Formula; Space group; experiment; Method; Cell volume per atom [Å³ per atom]
K2Si4O9; P-1; K2Si4O9 (P63/m): volume 12.00 Å³/atom (diffraction); r²SCAN; 17.0
Y6Ni23; R3m; -; r²SCAN; 13.9
TlInGa2N4; I-42m; -; r²SCAN; 13.8
Hf3AlC2 MAX phase; -; -; r²SCAN; 15.2
SrCu2O2; Immm; -; r²SCAN; 19.9
Li2Cu2SiTe4; Pnma; -; r²SCAN; 24.5
HfTe; P-6m2; -; r²SCAN; 23.4
Y3Bi5O12; I-43m; -; r²SCAN; 16.6
GaAl4Se4S4; F-43m; -; r²SCAN+rVV10; 19.5
SrSc2O4; Pnma; -; HSE06; 12.4
BiRuO3(SeO4); P-3; -; r²SCAN+rVV10; 14.4
Ba4AgMo5O20; I4_1/a; -; r²SCAN+U; 15.9
Ti3Cu2CdGa6; P4/mmm; -; r²SCAN+rVV10; 14.9
Cs6Ag3Ta2SbTe12; C2/c; -; r²SCAN+rVV10; 40.1
La3Ni13B2; P6/mmm; -; r²SCAN; 13.3
Pd5Tl; Pmm2; -; r²SCAN; 16.0
HfTiC; F-43m; -; r²SCAN; 15.0
GdPaSn2V8O28; P-1; -; r²SCAN; 17.4
Co3NiGe4; Pm; -; r²SCAN; 13.1
Ta2MnSi6; Immm; -; r²SCAN; 13.7
Cs2AgI3; Pnma; volume 45.63 Å³/atom (diffraction); r²SCAN+rVV10; 45.4
CaBi2O6; P-31m; -; r²SCAN; 14.7
GdBi17Sb6Se36; Pm; -; r²SCAN+rVV10; 29.1
AgAu2Sc6Ga3O15; P-6m2; -; r²SCAN; 12.3